Calculated properties

Crystal	Space group	experimental value	Theory	Calculated E_gap [eV]
triclinic AgI₃MnO₉	P1̄, No. 2	-	r2SCAN+rVV10	2.02
monoclinic sodium neptunium oxide Na₃Np₄O₁₂	C2/c, No. 15	-	r²SCAN	0.96
trigonal Ca₃Ga₃O₁₄SbSi₂	P321, No. 150	-	GW (G0W0 from r2SCAN)	6.61
tetragonal BeCu₂Se₄Si	I4̄2m, No. 121	-	HSE	1.71
orthorhombic Br₄Fr₅I	Immm, No. 71	-	r2SCAN+rVV10	3.88
Rb3Pb2US6	C2/m	-	HSE	2.24
Sr2MnAmO6	Fm-3m	-	HSE	2.18
triclinic nickel molybdenum telluride NiMo₆Te₈	P1, No. 1	-	r²SCAN	0.00
CaGe3Br8	R-3m	-	HSE	3.14
rhombohedral scandium rhenium oxide Sc₆ReO₁₂	R3̄, No. 148	-	HSE	1.75
FeSi-type RuSi	-	band gap = 0.26 eV (electrical transport)	HSE	0.74
tetragonal intermetallic La₅CoSn	P4/mmm, No. 123	-	r²SCAN	0.00
monoclinic sodium neptunium tantalum nitride Na₂NpTaN₄	P2/m, No. 10	-	HSE	1.97
tetragonal potassium indium bromide K₃InBr₄	I4/mmm, No. 139	-	HSE	2.98
BiCuSnSe3	P21/m	-	r2SCAN+rVV10	0.74
monoclinic zirconium nickel germanide ZrNiGe	P2₁/m, No. 11	-	r²SCAN	0.00
monoclinic AcBrMoO₄	C2/m, No. 12	-	HSE	3.39
monoclinic Cs₂Cu₂O₁₉Si₈	P2₁/m, No. 11	-	HSE	4.69
monoclinic FGeO₄Pa	C2/m, No. 12	-	HSE	4.83
monoclinic intermetallic Ca₂Rh₂Ga₃Sn	Cm, No. 8	-	r²SCAN	0.00
C20H20AgF6N4P	I-4	-	r2SCAN+rVV10	2.82
cubic manganese iron iridium silicide MnFeIrSi	F4̄3m, No. 216	-	HSE	0.00
tetragonal lithium tantalum oxide Li₄TaO₅	I4/m, No. 87	-	HSE	0.00
monoclinic PSiZn	Cm, No. 8	-	HSE	0.17
orthorhombic thallium strontium chromium fluoride TlSrCrF₆	Imma, No. 74	-	HSE	4.41
monoclinic calcium selenide Ca₆Se₅	C2/m, No. 12	-	HSE	0.89
rhombohedral francium gold bromide Fr₂AuBr	R3̄m, No. 166	-	HSE	3.07
Na2AgNiBr6	P1	-	HSE	0.82
orthorhombic intermetallic Co₂Pt	Pnma, No. 62	-	r²SCAN	0.00
CaYAgSn	F-43m	-	r²SCAN	0.00
hexagonal barium iron titanium oxide Ba₃Fe₂TiO₉	P6₃mc, No. 186	-	HSE	1.91
tetragonal ClI₂K₇O₂	I4/mmm, No. 139	-	HSE	2.45